* ZrSe2Br2 [C2/m]: MS-PBEl reciprocal of the direction-averaged inverse hole effective mass 2.162 m_e
* ordered In0.75Al0.25Sb [I-42m]: r2SCAN+D3(BJ)-ATM mean atomic volume 33.2 Å3/atom
* ordered Nb2In0.5Ga0.5 [C2/m]: DFT (LDA) (remark: doubtful: it includes the strain energy of another functional's geometry) E_f -0.10 eV/atom
* ordered Mg0.5Zn0.5Te [I-42d], +1% biaxial strain in the (110) plane: DFT (LDA) (remark: without LO-TO splitting) highest optical phonon frequency at Γ 273 cm⁻¹
* TiSeTe [P3m1], on the lattice of MnSeTe: rVV10 lowest q = 0 optical phonon frequency ν_opt (minus sign if imaginary) 113.0 cm⁻¹
* RbTaSBr4 [C2]: r2SCAN+D3(BJ) E_f -1.52 eV/atom
* MnGaSn [I4mm], on the lattice of MnAlSn: DFT-r2SCAN (remark: without LO-TO splitting) highest optical phonon frequency at Γ 260 cm⁻¹
* Ba2Ag3P [Pmm2]: DFT (LDA) (remark: doubtful: it includes the strain energy of another functional's geometry) E_f -0.43 eV/atom
* TiWNbC3 [P3m1]: DFT-PBEsol E_f -0.52 eV/atom
* AuPd [P-6m2]: DFT (LDA) product of resistivity and electron mean free path in the ab plane 7.111 10⁻¹⁶ Ω m², bulk resistivity × MFP, c direction 15.86 10⁻¹⁶ Ω m²
* Cs2CoCl4F2 [I4/mmm]: WC (remark: doubtful: it includes the strain energy of another functional's geometry) mixing enthalpy with respect to Fm-3m Cs2CoF6 and Fm-3m Cs2CoCl6 32.90 meV/atom
* ordered RbSe0.75S0.25 [P3m1]: HLE16 electron effective mass 1.03 m_e
* BeHg4Se5 [I-4]: DFT-PBEsol (remark: without LO-TO splitting) highest optical phonon frequency at Γ 449 cm⁻¹
* Nb6Mo [C2/m]: optB86b-vdW theoretical energy gap 0.00 eV
* MgCuNi2C [P4/mmm]: DFT-r2SCAN theoretical energy gap 0.00 eV
* BaCaZnBi2 [Cmc2_1]: mBEEF (remark: doubtful: it includes the strain energy of another functional's geometry) E_f -0.80 eV/atom
* Pb4Cd2Se5Te [P-3m1]: DFT-PBEsol mean atomic volume 27.1 Å3/atom
* HfPd5 [Cmmm]: DFT-HSE06 mean atomic volume 15.6 Å3/atom
* WRh [Pmma]: vdW-DF3-opt1 mean atomic volume 14.6 Å3/atom
* AgLaPtAu [R3m]: DFT-PBEsol electron-phonon resistivity at 300 K 22.3 μΩ-cm
* NbPdGe [P-6m2]: DFT-HSE06 N(E) within ~0.2 eV of E_F 0.561 states/eV per atom
* Mg2NiCu3 [R-3m]: EAM (force field) mean atomic volume 15.1 Å3/atom
* CaMgSi3 [Pmn21]: DFT-PBEsol mean atomic volume 22.2 Å3/atom
* α-SrSiO3: DFT-r2SCAN unit-cell parameter a 12.35 Å, length of lattice vector b 7.152 Å, c 10.89 Å, calculated density 3.648 g/cm^3, mean nearest-neighbour distance 1.782 Å, angle β between the conventional lattice vectors a and c 111.6 degrees; vs lab value: a = 12.305, b = 7.129, c = 10.861 Å (single crystal, single-crystal diffraction, on the paper's own axes), density = 3.65 g/cm³ (monoclinic)
* NbW5 [P-1]: r2SCAN+D3(BJ)+SOC theoretical energy gap 0.00 eV
* Rb4I3BrF4 [Amm2]: PET-MAD-S 1.6 (machine-learned potential) mean atomic volume 29.4 Å3/atom
* RbTlSe [R3m], on the lattice of RbTlS: DFT-HSE06 theoretical energy gap 1.92 eV
* YPdAu4 [F-43m]: DFT-HSE06 theoretical energy gap 0.00 eV
* KSbS2 [C2/c], +0.75% uniaxial strain along [010]: DFT-HSE06 theoretical energy gap 2.30 eV; vs lab value: unstrained KSbS2 (C2/c): band gap = 1.67 eV (polycrystal, 300 K, database entry flagged as not calculated)
* Mo2N [P-31m], on the lattice of Nb2N: DFT-r2SCAN (remark: doubtful) electron-phonon resistivity at 300 K 84.8 μΩ-cm
* α-PbO [P4/nmm], +3% biaxial strain in the (110) plane: B3PW91 theoretical direct band gap 3.423 eV; vs lab value: unstrained PbO (P4/nmm): smallest direct gap = 2.84 eV (300 K, optical absorption)
* WMo2Al [P4_2/mmc]: r2SCAN+SOC mean atomic volume 15.2 Å3/atom